B2NSb (space group P3m1) was studied in revTPSS, where its volume equals 11.9 Å³/atom. Within AM05, CaCd2 (space group I4/mmm) is found to have a volume of 24.3 Å³/atom. Within AM05, tetragonal lithium indium oxide (space group I41/amd, #141) (+2.4% biaxial strain parallel to (001)) is found to have a volume of 11.4 Å³/atom. When InAs (F-43m) is measured, the volume is 27.79 Å³/atom (diffraction). Within GFN1-xTB (tight binding), 2H-indium(III) arsenide is found to have a volume of 28.1 Å³/atom.